- ordered Mg0.5Cd0.5Te [P-4m2], ε_biax = +3% in the (001) plane, all other strains zero: DFT (PBEsol) strain energy 14.27 meV per atom, avg. in-plane stress (+ = tension) 2.205 GPa
- magnesium metasilicate (MgSiO3) [R32]: HSE06 hybrid DFT cell volume per atom 8.6 Å³/atom [measured: MgSiO3 (Pbca): volume = 10.40 Å³/atom (diffraction)]